DFT results

| compound | symmetry | system | theory | remark | result | measured |
|---|---|---|---|---|---|---|
| tetragonal NbTiZr₂N₄ | P4mm, tetragonal | - | r2SCAN+SOC | - | average DOS within approximately ±0.2 eV of the Fermi level 0.356 states/eV per atom | - |
| trigonal Zn₂Cd₂SeTe₃ | P3m1, trigonal | substitutional antimony on the tellurium site (SbTe) (site 2 of 3), substituted fraction x = 1/12 | LDA | doubtful: it includes the strain energy of another functional's geometry | ΔE_sub 1.26 eV | - |
| monoclinic Pd₇Cr₃ (010) surface | C2/m, monoclinic | 7.7-Å-thick slab | r2SCAN | not the ground state | electron work function 4.61 eV | - |
| trigonal AlCrF₆ | P3̄1c, trigonal | neutral vacancy on the fluorine sublattice (VF), supercell of 48 atoms | r2SCAN+rVV10 | - | total spin magnetic moment of the cell 19 μ_B; maximum atom-resolved spin moment 3.170 μ_B | - |
| cubic CuAuYMg | F4̄3m, cubic | substitutional silver on the gold site (AgAu), substituted fraction x = 1/8 | OFR2 | doubtful: it includes the strain energy of another functional's geometry | ΔE_sub 1.04 eV | - |
| orthorhombic Nb₃TaZr₂N₂ | Imma, orthorhombic | - | PET-OMat-S (machine-learned potential) | - | B0 188 GPa | - |
| hexagonal NiCaSrSi₃ | P6̄2m, hexagonal | - | r2SCAN | - | computed bandgap 0.00 eV | - |
| tetragonal Al₅AsSb₄ | I4̄, tetragonal | substitutional phosphorus on the antimony site (PSb), substituted fraction x = 1/16 | DD-r2SCANH | - | computed widest gap in the density of states around EF 1.906 eV; computed gap between the highest occupied and lowest unoccupied levels 1.906 eV | - |
| rhombohedral Sc₄C₂Bi | R3̄m, rhombohedral | substitutional tungsten on the scandium site (WSc) (site 2 of 2), with 6.25% tungsten | vdW-DF-C09 | - | average DOS within approximately ±0.4 eV of the Fermi level 0.630 states/eV per atom | - |
| SrBa₃ | - | (001) slab, roughly 14 Å in thickness, a {110} face of the cubic parent, outermost barium substituted with mercury | PBEsol | - | average nearest-neighbor distance 3.161 Å; vertical distance between the top and bottom atoms 9.810 Å; nearest-neighbor distance between a substituted site and the rest of the film 3.267 Å | - |
| monoclinic Pb₃S₂Te | C2/c, monoclinic | - | HSE06 | - | computed widest gap in the density of states around EF 0.930 eV; computed gap between the highest occupied and lowest unoccupied levels 0.930 eV | - |
| cubic Al₄InCuO₈ | F4̄3m, cubic | - | r2SCAN | - | a-axis length 8.219 Å | - |
| monoclinic Sr₂GeS₄ | P2₁/m, monoclinic | substitutional lutetium on the strontium site (LuSr) (site 2 of 2), substituted fraction x = 1/8 | PBEsol | - | ΔE_sub 1.59 eV | - |
| trigonal SnHfS₂Se₂ | P3m1, trigonal | substitutional antimony on the tin site (SbSn) (next to 6 Se), substituted fraction x = 1/8 | rVV10 | doubtful: the moment doesn't fit the electron count, so bands are partly filled on this k-mesh | total spin magnetic moment of the cell 0.719 μ_B; maximum atom-resolved spin moment 0.076 μ_B | - |
| tetragonal Pd₃Co | I4/mmm, tetragonal | - | PBEsol | - | net spin moment 0.73 μ_B/atom | Pd3Co (alloy, Fm-3m): saturation moment per atom = 0.85 μB (magnetic induction) |
| Hf2Zn2Ga | Cmmm | (110) surface, 8.0 Å film | optB88-vdW | doubtful: it includes the strain energy of another functional's geometry | surface formation energy 2.05 J/m^2 | - |
| La2Si2O7 | P43212 | - | DD-RSH-CAM | - | computed bandgap 8.08 eV | - |
| BaLa3In2 | Pmc21 | Sn substituting for In (10-fold site), 1 in 8 | WC | doubtful: it includes the strain energy of another functional's geometry | ΔE_sub -0.79 eV | - |
| orthorhombic GaHf₅ | Cmmm, orthorhombic | - | PBEsol | - | average DOS within approximately ±0.4 eV of the Fermi level 0.988 states/eV per atom | - |
| NbMo3Se6Te2 | P1 | Br substituting for Te (next to 1 Mo and 2 Nb), 1 in 4 | MACE-MPA-0 (machine-learned potential) | doubtful: it includes the strain energy of another functional's geometry | ΔE_sub -0.61 eV | - |
| trigonal Zn₅Mg₃S₅Se₃ | P3m1, trigonal | substitutional tellurium on the selenium site (TeSe) (site 3 of 3), substituted fraction x = 1/12 | r2SCAN | - | computed widest gap in the density of states around EF 1.856 eV; computed gap between the highest occupied and lowest unoccupied levels 1.856 eV | - |
| BaGeAs2 | I-42d | - | PBEsol | - | B0 43 GPa | - |
| NbTi2Te6 | C2/m | - | rev-vdW-DF2 | - | E_form -0.60 eV atom⁻¹ | - |
| orthorhombic Ba₄AsSe₂ (010) surface | Cmcm, orthorhombic | 15.1-Å-thick slab | LDA | - | computed bandgap 0.00 eV | - |